{"compound": "c-BN", "method": "GW (G0W0 from PBE)", "calculated VBM–CBM gap [eV]": 6.1, "expt.": "band gap = 6.0 eV (cubic, uncertainty 0.5 eV, X-ray emission spectra)"}
{"compound": "Nb-Mo-Pt compound NbMoPt₆", "space_group": "P6̄m2", "system": "+1% uniaxial strain parallel to [0001]", "method": "r2SCAN meta-GGA", "density of states within about 0.2 eV of the Fermi energy [states/eV per atom]": 0.519, "ΔE vs. the undeformed cell [meV atom⁻¹]": 1.522, "uniaxial stress (tension positive) [GPa]": 3.240}
{"compound": "cubic BaO₃Ti", "space_group": "Pm3̄m", "method": "GW (G0W0 from LDA)", "calculated VBM–CBM gap [eV]": 3.1, "expt.": "band gap = 3.41 eV (thermal gap from high-temperature equilibrium conductivity (above 600 C), conductivity minimum vs PO2)"}
{"compound": "GeHfSi", "space_group": "Fdd2", "system": "under 1.5 GPa", "method": "DFT (PBE)", "atomic volume [Å³/atom]": 17}
{"compound": "lead platinum sulfide Pb₃PtS₈", "space_group": "R3̄m", "method": "DFT (PBE)", "remark": "doubtful: the gap is so narrow that the bands may be inverted", "effective mass of electrons [m_e]": 0.74}
{"compound": "L12 Co₃Nb", "space_group": "Pm3̄m", "system": "-3% equibiaxial strain in (001)", "method": "DFT (PBEsol)", "atomic volume [Å³/atom]": 11}
{"compound": "Al2SeS", "space_group": "P-6m2", "method": "optB88-vdW", "effective mass of electrons [m_e]": 0.50}
{"compound": "MnS2", "space_group": "R-3m", "system": "on the lattice of TaS2", "method": "rev-vdW-DF2", "calculated VBM–CBM gap [eV]": 0.0, "expt.": "unstrained MnS2 (Pa-3): band gap = 2.0 eV (approximate value quoted from Zhou et al.)"}
{"compound": "mercury zinc telluride Hg₂ZnTe₃", "space_group": "Imm2", "method": "DFT (PBE)", "longest Te bond length in the first coordination shell [angstrom]": 2.880}
{"compound": "W-Ru-Ir-Co compound WRuIrCo", "space_group": "Pmmm", "system": "-1.5% uniaxial strain parallel to [100]", "method": "DFT (PBEsol)", "lattice parameter along the a axis [angstrom]": 3.655, "b lattice parameter [angstrom]": 3.756, "unit-cell edge length c [angstrom]": 3.835, "ρ_calc [g/cm3]": 16.91, "mean distance to the closest neighbouring atom [angstrom]": 2.620, "min. Ir–1NN distance [angstrom]": 2.620}
{"compound": "tin carbide Sn₅C₃", "space_group": "Cm", "method": "DFT-LDA", "density of states within about 0.2 eV of the Fermi energy [states/eV per atom]": 0.242}
{"compound": "CuZr2", "space_group": "C2/m", "method": "EAM (force field)", "atomic volume [Å³/atom]": 20, "expt.": "CuZr2 (I4/mmm): volume = 19.33 Å³/atom (diffraction)"}
{"compound": "Mo₂SeTe₃", "space_group": "P6̄m2", "method": "rev-vdW-DF2", "calculated VBM–CBM gap [eV]": 0.3}
{"compound": "GeSi₅", "space_group": "Imm2", "method": "r2SCAN meta-GGA", "longest Ge bond length in the first coordination shell [angstrom]": 2.403}
{"compound": "Bi₂STe₂", "space_group": "R3̄m", "system": "-0.8% equibiaxial strain in (0001)", "method": "CHGNet 0.3.0+D3(BJ) (machine-learned potential)", "ΔE vs. the undeformed cell [meV atom⁻¹]": 0.320, "average in-plane stress (tensile positive) [GPa]": -0.211}
{"compound": "lithium vanadium niobium oxide LiVNbO₄", "space_group": "P4₃22", "method": "DFT (PBEsol)", "remark": "not the ground state", "atomic volume [Å³/atom]": 11}